Computed values

compound & symmetry & system & method & magnetization M [μB per atom] & measured \\
\hline
PdPtNi$_{2}$ intermetallic & P4mm & lattice fixed to that of CoPtNi$_{2}$ & vdW-DF & 0.4 & - \\
europium aluminum silicide EuAl$_{2}$Si$_{2}$ & P$\bar{3}$m1 & +0.5% [0001] uniaxial strain & WC & 1.4 & unstrained EuAl2Si2 (P-3m1): saturation moment per atom = 1.4 μB (single crystal, in a saturating field, 2 K, SQUID magnetisation) \\
Sc4Zr2Ni2In & Immm & - & GGA-PBE & 0.0 & - \\
RuCoNiAl$_{3}$ intermetallic & P4mm & lattice fixed to that of RuIrNiAl$_{3}$ & LDA & 0.0 & - \\
Mo$_{3}$Co intermetallic & Pm$\bar{3}$n & - & LDA & 0.2 & - \\
fct iron platinum & - & biaxial ε$_{∥}$ = +0.5%, (001) plane & GGA-PBEsol & 1.6 & unstrained FePt (P4/mmm): net moment = 1.7 μB/atom \\
lanthanum nickel tin oxide La$_{2}$NiSnO$_{6}$ & P2$_{1}$/c & under biaxial strain of +1.5% in the (001) plane, other dimensions fixed & GGA-PBE & 0.2 & - \\
cobalt nickel bromide CoNiBr$_{4}$ & - & free-standing 2D crystal & r²SCAN & 0.8 & - \\